First-principles data

DFT-LDA predicts that rock-salt calcium oxide (space group Fm-3m) (at a pressure of 16 GPa) has a computed electronic band gap of 3.33 eV. Experimentally, CaO (rocksalt, Fm-3m) at ambient pressure has a band gap of 6.9 eV.
r²SCAN gives WC-type molybdenum phosphide (at a pressure of 4 GPa) a computed electronic band gap of 0.00 eV. Measurements on MoP (P-6m2) at ambient pressure find a band gap of 0 eV (a metal, no gap).